DFT results

Sc2InC in R3m, #160
functional: DFT-PBEsol
lowest optical phonon at the zone centre (negative if imaginary): 72.59 cm⁻¹

ordered Mg0.2Cd0.4Zn0.4S in Imm2, #44
functional: PET-OMat-S (machine-learned potential)
lowest optical phonon at the zone centre (negative if imaginary): 44.09 cm⁻¹

CaAg2S2 in P-3m1, #164
functional: DFT (r2SCAN)
formation energy: -1.0 eV/atom

ZrTiN2O in C2/m, #12
functional: DFT-PBEsol
calculated band gap: 0.6 eV

MoVFeAl in P4mm, #99
functional: DFT (r2SCAN)
remark: doubtful
density of states within about 0.2 eV of the Fermi level: 0.596 states/eV per atom
mean Fermi velocity: 2.563 10⁵ m/s
spin polarisation near the Fermi level: 16.14 %
largest spin moment on one atom: 2.360 μB

HfRuRhGa in F-43m, #216
functional: PET-OMat-S (machine-learned potential)
remark: without LO-TO splitting
highest zone-center phonon frequency: 202 cm-1

GaInSSe in R3m
functional: DFT (r2SCAN)
remark: doubtful: the cell's symmetry or starting geometry may have kept it from a lower structure
formation energy: -0.5 eV/atom

CsAgPo in P4/nmm, +1% biaxial strain in the (001) plane
functional: DFT (LDA)
calculated band gap: 0.3 eV

tetragonal SiS2, under uniaxial strain of +0.75% in the [110] direction
functional: TASK
calculated band gap: 4.3 eV

HfTi3Ge2 in I4mm
functional: PET-OMAD-S (machine-learned potential)
shear modulus (Hill average): 56.69 GPa
Young's modulus (Hill average): 147.6 GPa
elastic constant C11: 156.4 GPa
elastic constant C12: 122.9 GPa
elastic constant C13: 76.92 GPa
elastic constant C33: 258.9 GPa

Cs3InCl6 in R-3, #148
functional: BLYP
bulk modulus: 11 GPa

BaSrBiVO6 in R3
functional: hybrid DFT (HSE06)
volume: 15 Å³/atom

zinc-blende ZnS in F-43m, #216
functional: DFT (LDA)
volume: 19 Å³/atom
measured: volume = 19.84 Å³/atom (diffraction)

AlVO4 in C2/m, #12
functional: HSE12
calculated band gap: 4.6 eV

Hf2CB in I4_1/amd, #141, lattice fixed to that of Hf2CN
functional: DFT (r2SCAN)
density of states within about 0.2 eV of the Fermi level: 0.287 states/eV per atom

TaTiPd4Zn2 in Cmmm, #65
functional: DFT (r2SCAN)
density: 10.99 g/cm³
mean distance to the nearest neighbour: 2.743 Å
lattice constant a: 5.579 Å
lattice constant b: 7.626 Å
lattice constant c: 5.576 Å
mean distance from Ti to its 12 nearest neighbours: 2.758 Å

BaYSe2F in P4/mmm, #123, -3% biaxial (001) strain at constant perpendicular cell length
functional: hybrid DFT (HSE06)
calculated band gap: 2.3 eV

Sc4SbTe4 in C2/m, #12
functional: OFR2
calculated band gap: 0.0 eV

AuPS2 in Pm, -1% biaxial strain in the (100) plane
functional: rev-vdW-DF2
volume: 22 Å³/atom

TiNi4 in I4/m, #87
functional: optPBE-vdW
volume: 12 Å³/atom

Mn3Co4Ru2Bi3 in Imm2, #44
functional: MACE-MPA-0 (machine-learned potential)
shear modulus (Hill average): 51.43 GPa
Young's modulus (Hill average): 139.2 GPa
highest zone-centre vibration of the computed cell: 201.5 cm⁻¹
energy of mixing from MnRu2Bi and MnCo2Bi in the Fm-3m structure: 20.54 meV/atom
Poisson's ratio (Hill average): 0.353
longitudinal speed of sound in a polycrystal: 4.496 km/s

Au2InSnSb2 in R3m, #160
functional: DFT-PBEsol
bulk modulus: 80 GPa

Ba2LaBiO6 in C2/m, #12, under uniaxial strain of -1.5% in the [010] direction
functional: PET-OMAD-S+D3(BJ) (machine-learned potential)
volume: 16 Å³/atom

LuFClI in R3m, #160, lattice fixed to that of LaFClI
functional: HISS
calculated band gap: 4.7 eV

LaY2Cu3O6 in C2/m, #12
functional: DFT-PBEsol
formation energy: -2.4 eV/atom

MgO in P4_2/mnm, #136
functional: SOGGA
volume: 12 Å³/atom
measured: MgO (Fm-3m): volume = 9.34 Å³/atom (diffraction)

Mg2SeTe in P3m1, -1% biaxial strain in the (0001) plane
functional: hybrid DFT (HSE06)
calculated band gap: 2.6 eV

Pt3Pd in I4/mmm, #139, (001)-plane biaxial strain: +3%
functional: EAM (force field)
lowest optical phonon at the zone centre (negative if imaginary): 97.66 cm⁻¹

GaBP2 in R3m, #160, (0001)-plane biaxial strain: +2%
functional: r2SCAN+D3(BJ)
calculated band gap: 1.0 eV

LaSeF in R-3m, #166, lattice fixed to that of LaSF
functional: DFT-PBEsol
mean electronic relative permittivity: 5.641
long-wavelength refractive index (mean over directions): 2.375
birefringence (extraordinary less ordinary index): 0.061

CaZn3Se3Te in R3m, #160
functional: DFT-PBEsol
formation energy: -0.8 eV/atom

LaOH in F-43m
functional: DFT-PBEsol
mean electronic relative permittivity: 4.965
long-wavelength refractive index (mean over directions): 2.228
birefringence (extraordinary less ordinary index): 0.000